When F4FeNa (P21/c) is measured, the volume is 12.99 Å³/atom (diffraction).
Task: estimate the r2SCAN meta-GGA result for F₄FeNa (space group Cmc2₁, orthorhombic).
Answer: cell volume per atom 13.4 Å³/atom